Simulation summary

Q: What does HSE06 give for AgBiS2 (space group P63/mmc, No. 194)?
A: The calculated band gap is 1.3 eV.
In experiments on AgBiS2 (alloy, Fm-3m), the band gap is 0.79 eV (photothermal deflection spectroscopy).